TmSb [F-43m]
functional: r²SCAN+rVV10
magnetic moment per atom: 1.0 Bohr magnetons per atom

dimanganese antimonide [P4/nmm], in the ferromagnetic phase
functional: LAK
magnetic moment per atom: 2.3 Bohr magnetons per atom
measured: Mn2Sb (P4/nmm): saturation moment per atom 0.553 μB (polycrystal, SQUID magnetometry)

MoFeCuIn [P4mm]
functional: WC
magnetic moment per atom: 0.5 Bohr magnetons per atom

La-Co-Zn compound LaCoZn [Pnma]
functional: GGA-PBE
magnetic moment per atom: 0.0 Bohr magnetons per atom

MnFeC₂O₆ [R-3], (0001)-plane biaxial strain: +1.5%
functional: GGA-PBE
magnetic moment per atom: 0.1 Bohr magnetons per atom

MgFeF₄ (magnesium iron fluoride) [Cmmm], uniaxial strain ∥ [001]: -1.5%
functional: PBE+U
magnetic moment per atom: 0.7 Bohr magnetons per atom

ReSeTe [P-6m2]
functional: GGA-PBE
magnetic moment per atom: 0.1 Bohr magnetons per atom

V₂TaNbO₈ (vanadium tantalum niobium oxide) [Immm], uniaxial strain ∥ [001]: +1.6%
functional: rSCAN
magnetic moment per atom: 0.3 Bohr magnetons per atom

tetrataenite (NiFe), pressurized to 5 GPa
functional: GGA-PBEsol
magnetic moment per atom: 1.6 Bohr magnetons per atom
measured: Fe0.5Ni0.5 (alloy, Fm-3m) at ambient pressure: saturation moment per atom 1.65 μB (magnetisation)

Sc₃FeC₄ (scandium iron carbide) [Immm]
functional: GGA-PBEsol
magnetic moment per atom: 0.1 Bohr magnetons per atom

HgMnTe₂ (mercury manganese telluride) [P-3m1]
functional: GGA-PBEsol
remark: doubtful
magnetic moment per atom: 0.6 Bohr magnetons per atom

Mn-Fe-Co-Ni compound MnFe₂CoNi₈ [Pmm2], uniaxial strain ∥ [010]: -2.4%
functional: GGA-PBE
magnetic moment per atom: 1.3 Bohr magnetons per atom